DFT results

| Formula | Space group | System | Theory | Remark | Result | experiment |
|---|---|---|---|---|---|---|
| Fe₂Ni₇ | #189 | point defect Cu_Fe, site fraction 1/6 | GGA-PBEsol | - | lattice parameter along the a axis 6.744 Å; cell length c 2.434 Å; ⟨d⟩ from the doped site to its 11 NNs 2.450 Å; relative variation of the volume per atom 0.032 % | - |
| Pt₄SeS₃O₁₆ | #44 | - | r²SCAN | - | ΔH_f -0.63 eV atom⁻¹ | - |
| Mn₂CoAl | #216 | point defect Sb_Al, site fraction 1/8 | r²SCAN | - | total magnetic moment per cell 66 μ_B; maximum site-projected spin moment 3.725 μ_B | - |
| Au₅In₃ | #63 | point defect Sn_In (7-fold site), site fraction 1/12 | r²SCAN | - | DOS within ~0.4 eV of E_F 0.298 states/eV per atom | - |
| Sc₂AuGa₃ | #156 | - | GGA-PBEsol | - | stiffness matrix element C33 135.2 GPa; stiffness matrix element C44 68.33 GPa; Poisson's ratio ν_H in the Hill approximation 0.255; longitudinal wave speed c_L in a polycrystal 4.751 km s⁻¹; polycrystalline shear wave velocity 2.724 km s⁻¹; elastic-constant Debye temperature T_D 344.8 K | - |
| ZrWMoN₂ | #9 | (010) surface plane, thickness t = 7.8 Å | GGA-PBEsol | - | WF 3.44 eV | - |
| 6H-perovskite Ba₃CaRu₂O₉ | - | point defect Niᵢ×, cell size N_atoms = 30 | r²SCAN+rVV10 | not the ground state | total magnetic moment per cell 6 μ_B; maximum site-projected spin moment 1.250 μ_B | - |
| CsVSe₂ | #15 | (001) surface plane, thickness t = 8.0 Å | SevenNet-l3i5 (machine-learned potential) | - | surface energy γ 0.38 J/m² | - |
| CaC₆ | #194 | - | HSEsol | - | compression modulus 170 GPa | CaC6 (rhombohedral, R-3m): bulk modulus = 119 GPa (300 K, synchrotron x-ray diffraction in diamond-anvil cell) |
| Cd₂SSe | #141 | - | GGA-PBEsol | - | DOS within ~0.2 eV of E_F 0.231 states/eV per atom | - |
| YCuIn | P-62m | (10-10) surface, 6.4 Å film | LDA | - | WF 3.49 eV | - |
| 3R-GaSe | - | point defect Hf_Ga (site 2 of 2), site fraction 1/14 | vdW-DF-C09 | doubtful: it includes the strain energy of another functional's geometry | ΔE_sub 1.02 eV | - |
| In₃Al₅N₈ | #8 | point defect v_In× (site 3 of 3), 48-atom supercell, referenced to the pure elements | optB88-vdW | doubtful: it includes the strain energy of another functional's geometry | formation energy E_f 5.34 eV | - |
| Co₂Ni₃Ru₃Ge₂Si₆ | #1 | - | HISS | doubtful: it includes the strain energy of another functional's geometry | excess enthalpy over a mechanical mixture of R3 CoNi₃GeSi₃ and R3 CoRu₃GeSi₃ 5.588 meV atom⁻¹ | - |
| HfPd₆In | #123 | point defect v_In×, 32-atom supercell, referenced to the pure elements | HSE06 | doubtful: it includes the strain energy of another functional's geometry | formation energy E_f 3.86 eV | - |
| Cu4Al | I4/m | (110) surface, 12.2 Å film | N12 | doubtful: it includes the strain energy of another functional's geometry | surface energy γ 1.80 J/m² | - |
| LiCrSe2 | - | (11-20) film, about 7 Å thick ({110} on the underlying cubic axes) | WC | - | maximum site-projected spin moment 3.099 μ_B | - |
| CaNb₂Ir₂ | #139 | - | HSE06 | - | DOS within ~0.4 eV of E_F 0.394 states/eV per atom | - |
| Al2AsBi | I-42d | neutral As-on-Al antisite, 32-atom cell | r²SCAN | - | average outward breathing displacement of the defect's nearest neighbours 0.131 Å; max. displacement of host atoms 0.270 Å | - |
| K4Pd2TeSe3 | Cm | - | r²SCAN | - | arithmetic mean of the Voigt and Reuss shear moduli 10.06 GPa; E_VRH 27.00 GPa; excess enthalpy over a mechanical mixture of Cmc21 K₂PdSe₂ and Cmc21 K₂PdTe₂ 9.981 meV atom⁻¹; Poisson's ratio ν_H in the Hill approximation 0.342; longitudinal wave speed c_L in a polycrystal 3.183 km s⁻¹; polycrystalline shear wave velocity 1.559 km s⁻¹ | - |
| LaAuAl | #44 | (100) surface plane, thickness t = 9.2 Å | r²SCAN | - | mean NN distance 2.811 Å; vertical distance between the film's topmost and bottommost nuclei 7.007 Å; minimum interatomic distance 2.626 Å | - |
| Ir₃Ni | #123 | point defect Ni_Ir× (next to 12 Ir), cell size N_atoms = 32 | HSE06 | - | DOS within ~0.4 eV of E_F 0.731 states/eV per atom | - |
| Ta₂W₂C₃Si | #12 | (010) surface plane, thickness t = 6.1 Å | HSE12s | - | DOS within ~0.2 eV of E_F 0.333 states/eV per atom | - |
| HfTiTaPd | P4mm | (110) surface, 9.1 Å film | mBEEF | - | calculated E_gap 0.00 eV | - |